DFT results

According to r²SCAN, S7SeZr4 (space group R3m) (remark: doubtful: it includes the strain energy of another functional's geometry) has a ΔH_f of -1.77 eV/atom. At the GFN1-xTB (tight binding) level, Co2NiRuSi8 (space group C2/m) shows a cell volume per atom of 14.6 Å3/atom. At the PBE level, HfSiC2 (space group R3m) (remark: doubtful: it includes the strain energy of another functional's geometry) shows a ΔH_f of -0.04 eV/atom. According to PBEsol, Ga3N6Sc2Y (space group C2) (+0.5% (010) biaxial strain) has an electron effective mass m* of 0.46 m_0. At the r²SCAN level, BiO4V (space group Cmmm) shows a cell volume per atom of 12.8 Å3/atom. In the lab, BiO4V (Pbcn) shows a volume of 13.51 Å³/atom (diffraction). According to LDA, CaFe2OS2 (space group Pmmn) has a net spin moment of 0.96 μB per atom. At the PBEsol level, AsMg2O5 (space group Pnnm) (ε_[010] = -2%, uniaxial) shows a maximum first-shell bond length around arsenic of 1.712 Å and an average transverse strain of 0.513 %. At the PBEsol level, GePd6Si2 (space group P-62m) (+1.5% uniaxial deformation along [11-20], cell otherwise fixed) shows an average DOS within approximately ±0.2 eV of the Fermi level of 0.227 states/eV per atom, an E_strained − E_unstrained of 2.391 meV per atom and a uniaxial tensile stress (negative in compression) of 3.560 GPa. According to LAK, Re2S3Se (space group P3m1) has an average DOS within approximately ±0.2 eV of the Fermi level of 0.755 states/eV per atom. At the MACE-MPA-0+D3(BJ) (machine-learned potential) level, Cu2O (space group Pn-3m) (ε_[001] = -1.5%, uniaxial) shows a minimum optical phonon frequency ω_min at the Γ point (imaginary modes negative) of 47.25 cm^-1. According to r²SCAN+D3(BJ), S7Se3Sn5 (space group P3m1) (P3m1 atomic arrangement with 20% mixed pairs) has a ΔE relative to the P3m1 ordered structure (30% unlike pairs) of 0.158 meV per atom. At the HSE03 level, an atomically thin sheet of Mo3SSe5 (remark: doubtful) shows an electron affinity of 4.04 eV.